According to DFT (PBE), Li2SrMgP2O8 [P-3, no. 147] has a density of 3.404 g/cm³, a mean distance to the nearest neighbour of 1.736 Å, a lattice constant a of 5.041 Å, a lattice constant c of 6.998 Å and a mean distance from the Sr site to its 12 nearest neighbours of 2.827 Å.
When SnS2 (P63mc) is measured, a = 3.65, c = 11.8 Å (berndtite-4H). When SnS2 (α) is measured, the density is 4.5 g/cm³. At the PBE+D3(BJ) level, 4H-tin disulfide [P6_3mc, no. 186] shows a density of 4.484 g/cm³, a mean distance to the nearest neighbour of 2.582 Å, a lattice constant a of 3.666 Å, a lattice constant c of 11.63 Å and a shortest distance from Sn to another atom of 2.581 Å.
At the DFT (PBEsol) level, Mg6SeTe5 [P-3m1, no. 164] shows a density of 4.812 g/cm³, a mean distance to the nearest neighbour of 2.907 Å, a lattice constant a of 4.125 Å, a lattice constant c of 20.20 Å and a mean distance from the Mg site to its 6 nearest neighbours of 2.917 Å.
At the DFT (PBE) level, BaMgOTe [R3m, no. 160] shows a density of 4.922 g/cm³, a mean distance to the nearest neighbour of 2.698 Å, a lattice constant a of 4.191 Å, a lattice constant c of 20.31 Å and a mean distance from the O site to its 6 nearest neighbours of 2.791 Å.
At the DFT (r2SCAN) level, bismuth antimonate [Cmmm, no. 65] shows a density of 7.655 g/cm³, a mean distance to the nearest neighbour of 2.046 Å, a lattice constant a of 7.138 Å, a lattice constant b of 7.343 Å, a lattice constant c of 3.267 Å and a mean distance from the Sb site to its 6 nearest neighbours of 2.029 Å.
At the DFT (PBEsol) level, Y2ScAlO6 [I4/m, no. 87] shows a density of 5.195 g/cm³, a mean distance to the nearest neighbour of 1.977 Å, a lattice constant a of 5.379 Å, a lattice constant c of 7.640 Å and a mean distance from the Y site to its 4 nearest neighbours of 2.331 Å.
According to DFT (PBE), GeGa2Te4 [I-4m2, no. 119] has a density of 6.097 g/cm³, a mean distance to the nearest neighbour of 2.829 Å, a lattice constant a of 5.857 Å, a lattice constant c of 11.47 Å and a mean distance from the Ga site to its 6 nearest neighbours of 2.892 Å.
At the DFT (PBEsol) level, Au8S [Immm] shows a density of 15.82 g/cm³, a mean distance to the nearest neighbour of 2.510 Å, a lattice constant a of 5.799 Å, a lattice constant b of 7.316 Å, a lattice constant c of 7.954 Å and a mean distance from the Au site to its first shell of neighbours of 2.878 Å.
According to DFT (PBE), CuAl2CGe [P3m1, no. 156] (remark: doubtful) has a density of 4.457 g/cm³, a mean distance to the nearest neighbour of 2.200 Å, a lattice constant a of 3.487 Å, a lattice constant c of 7.152 Å and a mean distance from the Cu site to its 15 nearest neighbours of 3.007 Å.
Experimentally, Ca (Fm-3m) has a density of 1.54 g/cm³ (given as relative density) and a = 5.56 Å (fcc, X-ray diffraction). According to DFT (PBEsol), fcc calcium has a density of 1.639 g/cm³, a mean distance to the nearest neighbour of 3.858 Å, a lattice constant a of 5.456 Å and a shortest distance from Ca to another atom of 3.858 Å.
At the DFT (PBEsol) level, BaAg2O2 [P-3m1] shows a density of 7.572 g/cm³, a mean distance to the nearest neighbour of 2.496 Å, a lattice constant a of 3.906 Å, a lattice constant c of 6.391 Å and a mean distance from the O site to its 4 nearest neighbours of 2.459 Å.
When TaAs (I41md) is measured, a = 3.433, c = 11.633 Å (tetragonal I4_1md, 80 K, synchrotron powder XRD). According to DFT (LDA), tantalum arsenide [I4_1md, no. 109] has a density of 12.63 g/cm³, a mean distance to the nearest neighbour of 2.584 Å, a lattice constant a of 3.415 Å, a lattice constant c of 11.54 Å and a mean distance from the Ta site to its 6 nearest neighbours of 2.590 Å.
At the DFT (PBEsol) level, WSO6 [P4/mmm, no. 123] shows a density of 5.364 g/cm³, a mean distance to the nearest neighbour of 1.762 Å, a lattice constant a of 3.708 Å, a lattice constant c of 7.023 Å and a mean distance from the S site to its 6 nearest neighbours of 1.772 Å.
At the DFT (PBEsol) level, BaZnF2Cl2 [R-3m, no. 166] shows a density of 3.752 g/cm³, a mean distance to the nearest neighbour of 2.295 Å, a lattice constant a of 5.141 Å, a lattice constant c of 18.07 Å and a mean distance from the Zn site to its 2 nearest neighbours of 2.130 Å.
According to DFT (r2SCAN), Zn2CdTe3 [Cmc2_1, no. 36] has a density of 5.657 g/cm³, a mean distance to the nearest neighbour of 2.678 Å, a lattice constant a of 13.25 Å, a lattice constant b of 7.654 Å, a lattice constant c of 7.249 Å and a mean distance from the Te site to its 4 nearest neighbours of 2.713 Å.
In experiments on unstrained ScN (Fm-3m), the density is 4.2 g/cm³. According to DFT (PBEsol), rock-salt scandium nitride (biaxially strained by -1% in the (001) plane) has a density of 4.466 g/cm³, a mean distance to the nearest neighbour of 2.210 Å, a shortest distance from N to its first shell of neighbours of 2.210 Å, a longest distance from N to its first shell of neighbours of 2.244 Å and a strain normal to the (001) plane of 0.502 %.